Calculated properties

Calculations on In2Al2As3Bi (space group R3m) with DFT-PBEsol yield a volume per atom of 27.5 Å3/atom.

Calculations on fcc copper with DFT-PBEsol yield a volume per atom of 11.4 Å3/atom. Experiment gives it a volume of 11.50 Å³/atom (diffraction).

With DFT-PBEsol, we obtain for RuNiSi4 (space group R-3m) a volume per atom of 13.9 Å3/atom.

With WC, we obtain for Li3La (space group Fm-3m) a volume per atom of 25.7 Å3/atom.

With DFT-PBEsol, we obtain for rock salt sodium iodide (ε_biax = +1% in the (111) plane) a volume per atom of 33.2 Å3/atom. In the lab, unstrained NaI (Fm-3m) shows a volume of 33.90 Å³/atom (diffraction).

Calculations on TiOsSb (space group P31m) with DFT-r2SCAN yield a volume per atom of 18.2 Å3/atom.

Calculations on GeSi2 (space group C2/m) with TPSS yield a volume per atom of 21.3 Å3/atom.

Calculations on Mg2CeCu9 (space group P63/mmc) with MACE-MPA-0 (machine-learned potential) yield a volume per atom of 15.0 Å3/atom.

With DFT-r2SCAN, we obtain for Nb2V2CN3 (space group Imm2) (-3% uniaxial strain along [001]) a volume per atom of 9.7 Å3/atom.

Calculations on ordered CdSnS1.5Te0.5 (space group Pmmm) (at 1 GPa) with DFT-PBE yield a volume per atom of 24.4 Å3/atom.

With DFT (LDA), we obtain for La2Ag2Ti3O10 (space group I4/mmm) a volume per atom of 11.8 Å3/atom. As measured, it has a volume of 12.43 Å³/atom (diffraction).

With DFT-PBEsol, we obtain for magnesium germanium nitride (space group P3m1) (ε_biax = +1% in the (0001) plane) a volume per atom of 12.2 Å3/atom.

With DFT-PBE, we obtain for MgNiO2 (space group R-3m) a volume per atom of 9.5 Å3/atom.

With PET-OMAD-S (machine-learned potential), we obtain for ordered Sn0.5Ge0.5 (space group P63mc) (ε_biax = +2.4% in the (11-20) plane) a volume per atom of 29.4 Å3/atom.

With DFT-PBE, we obtain for Ba2GaTaO6 (space group P4/mmm) a volume per atom of 13.6 Å3/atom.

With PET-MAD-S 1.6 (machine-learned potential), we obtain for rutile germanium oxide (+0.8% [100] uniaxial strain) a volume per atom of 9.3 Å3/atom. Measurements on unstrained GeO2 (P42/mnm) find a volume of 9.26 Å³/atom (diffraction).